NbW7 [Im-3m] by PBEsol → density of states within about 0.2 eV of the Fermi level 0.432 states/eV per atom
TiRuNiAl [P4mm] by PBE → density of states within about 0.2 eV of the Fermi level 0.357 states/eV per atom, mean Fermi velocity 3.986 10⁵ m/s
Cr3Si-type trimolybdenum silicide by PBEsol → density of states within about 0.2 eV of the Fermi level 0.491 states/eV per atom, shear modulus (Hill average) 139.3 GPa, Young's modulus (Hill average) 356.4 GPa, elastic constant C11 503.8 GPa, elastic constant C12 151.5 GPa, elastic constant C44 119.0 GPa [measured: Young's modulus = 294.2 GPa (293 K), C11 = 505 GPa (single crystal, nanoindentation), C44 = 130 GPa (single crystal, nanoindentation)]
Al [Fm-3m] by PBEsol → density of states within about 0.2 eV of the Fermi level 0.391 states/eV per atom, mean Fermi velocity 14.94 10⁵ m/s, Drude plasma energy (mean over directions) 12.43 eV, resistivity times mean free path, ρλ (mean over directions) 5.055 10⁻¹⁶ Ω m² [measured: plasma energy = 12.5 eV (Drude fit to optical data), product of resistivity and mean free path = 7.6 10⁻¹⁶ Ω m² (single crystal, by Fuchs' model, residual resistivity against thickness)]
VNb2CN2 [P-6m2] by PBEsol → density of states within about 0.2 eV of the Fermi level 0.415 states/eV per atom, shear modulus (Hill average) 195.2 GPa, Young's modulus (Hill average) 486.0 GPa, elastic constant C11 554.2 GPa, elastic constant C12 208.4 GPa, elastic constant C13 130.0 GPa
Au5Sn [R32] by PW91 → density of states within about 0.2 eV of the Fermi level 0.248 states/eV per atom
TiAlN2 [P4/nmm] by r2SCAN → density of states within about 0.2 eV of the Fermi level 0.183 states/eV per atom
AuIn2 [Fm-3m] by PBE → density of states within about 0.2 eV of the Fermi level 0.346 states/eV per atom, mean Fermi velocity 11.43 10⁵ m/s
elemental silver by LDA (remark: doubtful) → density of states within about 0.2 eV of the Fermi level 0.264 states/eV per atom
LiPb2Sn [Fm-3m] by r2SCAN → density of states within about 0.2 eV of the Fermi level 0.527 states/eV per atom, mean Fermi velocity 8.501 10⁵ m/s
strontium diboride [P6/mmm] by r2SCAN → density of states within about 0.2 eV of the Fermi level 0.447 states/eV per atom, mean Fermi velocity 4.225 10⁵ m/s, Drude plasma energy (mean over directions) 4.304 eV, Drude plasma energy (in the basal plane) 4.836 eV, Drude plasma energy (along c) 2.967 eV, resistivity times mean free path, ρλ (mean over directions) 13.27 10⁻¹⁶ Ω m²
CaSi2 [I4/mmm] by rev-vdW-DF2 → density of states within about 0.2 eV of the Fermi level 0.411 states/eV per atom, mean Fermi velocity 6.531 10⁵ m/s
Nb2CAs MAX phase [P63/mmc] by PBE → density of states within about 0.2 eV of the Fermi level 0.360 states/eV per atom
CsCl-type ScRu by AM05 → density of states within about 0.2 eV of the Fermi level 0.910 states/eV per atom, mean Fermi velocity 5.254 10⁵ m/s
B2 PdCu [Pm-3m] by PBE (remark: doubtful) → density of states within about 0.2 eV of the Fermi level 0.671 states/eV per atom
hexagonal close-packed osmium, at a pressure of 1.5 GPa by PBEsol → density of states within about 0.2 eV of the Fermi level 0.585 states/eV per atom, mean Fermi velocity 8.042 10⁵ m/s, shear modulus (Hill average) 286.6 GPa, Young's modulus (Hill average) 707.1 GPa, elastic constant C11 808.9 GPa, elastic constant C12 249.3 GPa [measured: Os (P63/mmc) at ambient pressure: shear modulus = 275.2 GPa (single crystal, Hill average of measured single-crystal constants), Young's modulus = 675.2 GPa (single crystal, Hill average of measured single-crystal constants), C11 = 749.5 GPa (single crystal, 300 K), C12 = 229.9 GPa (single crystal, 300 K)]